Calculated properties

[GGA-PBE] TiWO4 (space group #14), +1% uniaxial strain along [100]: a = 5.663 angstrom, lattice constant b = 4.774 angstrom, c = 5.646 angstrom, mass per unit volume = 7.320 g/cm³, mean nearest-neighbour distance = 1.992 angstrom, shortest Ti–neighbor distance in the first coordination shell = 2.019 angstrom
[r²SCAN] Ga6InAlSb6As2 (space group #44), -0.8% uniaxial strain along [010]: a = 8.612 angstrom, lattice constant b = 8.540 angstrom, c = 12.23 angstrom, mass per unit volume = 5.321 g/cm³, mean nearest-neighbour distance = 2.591 angstrom, shortest Sb–neighbor distance in the first coordination shell = 2.620 angstrom
[GGA-PBEsol] ScInAlN3 (space group Cm), -2.4% biaxial strain in the (001) plane: a = 17.36 angstrom, lattice constant b = 3.292 angstrom, c = 5.416 angstrom, mass per unit volume = 4.910 g/cm³, mean nearest-neighbour distance = 1.982 angstrom, shortest N–neighbor distance in the first coordination shell = 1.881 angstrom
[r2SCAN+D3(BJ)] Pt2TaTe6 (space group #12), at 3 GPa: a = 20.37 angstrom, lattice constant b = 3.911 angstrom, c = 5.666 angstrom, mass per unit volume = 9.835 g/cm³, mean nearest-neighbour distance = 2.699 angstrom, shortest Ta–neighbor distance in the first coordination shell = 2.748 angstrom
[GGA-PBEsol] SnZnN2 (space group #187), -1% uniaxial strain along [1-100]: a = 3.608 angstrom, c = 4.494 angstrom, mass per unit volume = 6.897 g/cm³, mean nearest-neighbour distance = 2.089 angstrom, shortest Zn–neighbor distance in the first coordination shell = 2.089 angstrom, longest Zn bond length in the first coordination shell = 2.247 angstrom
[GGA-PBEsol] Pd3Ni3GeSi2 (space group Pm), -1.5% uniaxial strain along [100]: a = 6.116 angstrom, lattice constant b = 3.426 angstrom, c = 6.204 angstrom, mass per unit volume = 9.068 g/cm³, mean nearest-neighbour distance = 2.339 angstrom, shortest Ni–neighbor distance in the first coordination shell = 2.275 angstrom
[PBE+U] KCuNiO2 (space group Cmcm): a = 3.112 angstrom, lattice constant b = 14.46 angstrom, c = 6.604 angstrom
[PBE+D3(BJ)] TaBiSe4 (space group #8), +1% biaxial strain in the (100) plane: a = 12.35 angstrom, lattice constant b = 3.656 angstrom, c = 6.847 angstrom, mass per unit volume = 7.718 g/cm³, mean nearest-neighbour distance = 2.630 angstrom, shortest Se–neighbor distance in the first coordination shell = 2.508 angstrom
[GGA-PBE] GaInPAs (space group #8), +1.5% biaxial strain in the (001) plane: a = 13.93 angstrom, lattice constant b = 4.189 angstrom, c = 7.104 angstrom, mass per unit volume = 4.735 g/cm³, mean nearest-neighbour distance = 2.484 angstrom, shortest In–neighbor distance in the first coordination shell = 2.580 angstrom
[GGA-PBEsol] Zn2SSe (space group #160), +1.2% uniaxial strain along [0001]: a = 3.876 angstrom, c = 19.29 angstrom, mass per unit volume = 4.799 g/cm³, mean nearest-neighbour distance = 2.357 angstrom, shortest S–neighbor distance in the first coordination shell = 2.328 angstrom, longest S bond length in the first coordination shell = 2.357 angstrom
[GGA-PBE] Ta2SiGe (space group #47), at 6 GPa: a = 3.546 angstrom, lattice constant b = 3.812 angstrom, c = 4.706 angstrom, mass per unit volume = 12.08 g/cm³, mean nearest-neighbour distance = 2.603 angstrom, shortest Ge–neighbor distance in the first coordination shell = 2.603 angstrom
[GGA-PBEsol] CoRu3 (space group #44): a = 2.662 angstrom, lattice constant b = 8.316 angstrom, c = 4.546 angstrom, mass per unit volume = 11.95 g/cm³, mean nearest-neighbour distance = 2.561 angstrom, shortest Co–neighbor distance in the first coordination shell = 2.558 angstrom
[r²SCAN] Ga3AlAs3Sb (space group Cm), +0.8% uniaxial strain along [001]: a = 13.56 angstrom, lattice constant b = 4.085 angstrom, c = 7.148 angstrom, mass per unit volume = 4.962 g/cm³, mean nearest-neighbour distance = 2.478 angstrom, shortest As–neighbor distance in the first coordination shell = 2.443 angstrom
[GGA-PBEsol] GaInS2, 2D form: a = 3.701 angstrom, mean nearest-neighbour distance = 2.430 angstrom, vertical height h between the lowest and highest atoms = 4.913 angstrom, shortest S–neighbor distance in the first coordination shell = 2.373 angstrom, longest S bond length in the first coordination shell = 2.486 angstrom
[PBE+U] La5MnOs3O16 (space group P-1): a = 5.703 angstrom, lattice constant b = 5.711 angstrom, c = 10.24 angstrom
[GGA-PBEsol] Be2HgCdS4 (space group #156), +1.5% uniaxial strain along [0001]: a = 3.711 angstrom, c = 12.94 angstrom, mass per unit volume = 4.942 g/cm³, mean nearest-neighbour distance = 2.240 angstrom, shortest Cd–neighbor distance in the first coordination shell = 2.470 angstrom, longest Cd bond length in the first coordination shell = 2.494 angstrom
[GGA-PBE] Cr3SiO8 (space group #47): a = 2.850 angstrom, lattice constant b = 6.231 angstrom, c = 6.264 angstrom, mass per unit volume = 4.659 g/cm³, mean nearest-neighbour distance = 1.864 angstrom
[rVV10] In2ClI (space group Amm2), +1.2% biaxial strain in the (001) plane: a = 4.798 angstrom, lattice constant b = 4.746 angstrom, c = 12.33 angstrom, mass per unit volume = 4.637 g/cm³, mean nearest-neighbour distance = 3.041 angstrom, shortest In–neighbor distance in the first coordination shell = 2.861 angstrom
[GGA-PBE] Nb2SnNiO8 (space group #12): a = 8.900 angstrom, lattice constant b = 5.921 angstrom, c = 6.394 angstrom, mass per unit volume = 4.843 g/cm³, mean nearest-neighbour distance = 1.882 angstrom, β (conventional cell) = 91.53 deg
[r²SCAN] Ga2InBN4 (space group #156): a = 3.137 angstrom, c = 10.36 angstrom, mass per unit volume = 6.039 g/cm³, mean nearest-neighbour distance = 1.822 angstrom
[r²SCAN] WSnO5 (space group #31), at 9 GPa: a = 3.758 angstrom, lattice constant b = 3.822 angstrom, c = 13.10 angstrom, mass per unit volume = 6.755 g/cm³, mean nearest-neighbour distance = 1.865 angstrom, shortest Sn–neighbor distance in the first coordination shell = 1.908 angstrom
[GGA-PBEsol] cubic perovskite FeSrO3, spins alternating (001) planes: a = 3.800 angstrom, mass per unit volume = 5.795 g/cm³, mean nearest-neighbour distance = 2.053 angstrom; vs lab value: FeSrO3 (perovskite, Pm-3m): a = 3.85 Å, density = 5.488 g/cm³ (from unit-cell volume)
[GGA-PBEsol] 4H-SiC (space group #186), at 7.5 GPa: a = 3.044 angstrom, c = 9.962 angstrom, mass per unit volume = 3.331 g/cm³, mean nearest-neighbour distance = 1.864 angstrom, shortest Si–neighbor distance in the first coordination shell = 1.862 angstrom, longest Si bond length in the first coordination shell = 1.873 angstrom; vs lab value: SiC (4H, P63mc) at ambient pressure: a = 3.08 Å (may contain about 1 at% Al, X-ray diffraction), density = 3.2 g/cm³
[GGA-PBE] L10 HgPd: a = 3.084 angstrom, c = 3.814 angstrom, mass per unit volume = 14.05 g/cm³, mean nearest-neighbour distance = 2.897 angstrom, shortest Pd–neighbor distance in the first coordination shell = 2.897 angstrom, longest Pd bond length in the first coordination shell = 3.084 angstrom; vs lab value: a = 3.026, c = 3.702 Å (X-ray diffraction), density = 15.03 g/cm³ (potarite, calculated from X-ray cell)
[GGA-PBE] HfTaNb2Si4 (space group Pmmm), at 5 GPa: a = 3.595 angstrom, lattice constant b = 4.642 angstrom, c = 7.559 angstrom, mass per unit volume = 8.655 g/cm³, mean nearest-neighbour distance = 2.599 angstrom, shortest Si–neighbor distance in the first coordination shell = 2.582 angstrom
[rev-vdW-DF2] Sc2Ge2Te5 (space group P-3m1), +1% uniaxial strain along [11-20]: a = 4.173 angstrom, c = 17.01 angstrom, mass per unit volume = 5.618 g/cm³, mean nearest-neighbour distance = 2.916 angstrom, shortest Te–neighbor distance in the first coordination shell = 2.843 angstrom, longest Te bond length in the first coordination shell = 3.074 angstrom
[GGA-PBEsol] SbSc2BN4 (space group #8), at 5 GPa: a = 11.71 angstrom, lattice constant b = 3.059 angstrom, c = 5.272 angstrom, mass per unit volume = 5.068 g/cm³, mean nearest-neighbour distance = 1.825 angstrom, ⟨d⟩ from the Sc site to its 4 NNs = 2.161 angstrom
[GGA-PBEsol] AlGaAsSb (space group #156), at 1 GPa: a = 4.140 angstrom, c = 27.30 angstrom, mass per unit volume = 4.809 g/cm³, mean nearest-neighbour distance = 2.511 angstrom, shortest As–neighbor distance in the first coordination shell = 2.450 angstrom, longest As bond length in the first coordination shell = 2.506 angstrom
[PBE+U] CrTl3O3 (space group #217): a = 11.50 angstrom
[GGA-PBEsol] RuCo6Ni (space group Pm): a = 4.314 angstrom, lattice constant b = 2.480 angstrom, c = 8.208 angstrom, mass per unit volume = 9.857 g/cm³, mean nearest-neighbour distance = 2.443 angstrom, β (conventional cell) = 99.98 deg
[GGA-PBEsol] VPtNi (space group Imm2), -1% uniaxial strain along [100]: a = 2.626 angstrom, lattice constant b = 3.640 angstrom, c = 7.907 angstrom, mass per unit volume = 13.39 g/cm³, mean nearest-neighbour distance = 2.578 angstrom, shortest V–neighbor distance in the first coordination shell = 2.568 angstrom
[r²SCAN] tetragonal ZrOS (space group P4/nmm): a = 3.601 angstrom, c = 6.376 angstrom, mass per unit volume = 5.596 g/cm³, mean nearest-neighbour distance = 2.381 angstrom, shortest S–neighbor distance in the first coordination shell = 2.760 angstrom, longest S bond length in the first coordination shell = 3.029 angstrom; vs lab value: ZrOS (phase not stated): density = 4.87 g/cm³